1. TiAsTe (Immm), (100) surface, 7.1 Å film: LDA theoretical bandgap 0.00 eV
2. CoNi(001) surface (Pmmn), slab thickness = 12.8 Å: PBEsol theoretical bandgap 0.00 eV
3. GeSiO4 (P-421m): PBE theoretical bandgap 2.77 eV
4. half-Heusler ScNiSb (F-43m), (110) surface, 14.9 Å film: PBE0 theoretical bandgap 0.99 eV; vs expt.: bulk ScNiSb (F-43m): band gap 0.38 eV (Arrhenius fit of resistivity)
5. CaLaAlO4(100) surface (I4mm), slab thickness = 7.4 Å: PBEsol theoretical bandgap 3.13 eV
6. ZrAl2Ru3 (P-3m1): PBE theoretical bandgap 0.00 eV
7. body-centered cubic molybdenum(001) surface, slab thickness = 4.7 Å: PBEsol theoretical bandgap 0.00 eV; vs expt.: bulk Mo (Im-3m): band gap 0 eV (a metal, no gap)
8. o-silicon diphosphide (Pbam), free-standing 2D crystal, thickness of 2 layers: r2SCAN+D3(BJ) theoretical bandgap 1.55 eV; vs expt.: bulk SiP2 (Pbam): optical gap 1.89 eV (300 K, optical absorption)
9. alpha-quartz GeO2 (P3221): LDA theoretical bandgap 3.31 eV; vs expt.: band gap 6.6 eV (hexagonal, quartz type)
10. FeSi-type OsSi (P213), (001) surface, 12.0 Å film: PBE theoretical bandgap 0.00 eV; vs expt.: bulk OsSi (cubic FeSi type, P213): band gap 0.34 eV (300 K)
11. α-gallium(III) fluoride: PBE0 theoretical bandgap 7.82 eV; vs expt.: band gap 9.6 eV (rhombohedral)
12. ordered GaAs0.8Sb0.2 (Imm2): PBE0@PBE theoretical bandgap 1.31 eV